Simulation summary

As measured, unstrained Si (Fd-3m) has a volume of 20.02 Å³/atom (298 K, diffraction). Within PW91, hexagonal diamond silicon (+1% biaxial strain in the (0001) plane) is found to have a volume of 21.2 Å³/atom. Within LDA, Pb2SnS2Se (space group No. 139) (+0.75% biaxial strain in the (001) plane) is found to have a volume of 25.1 Å³/atom.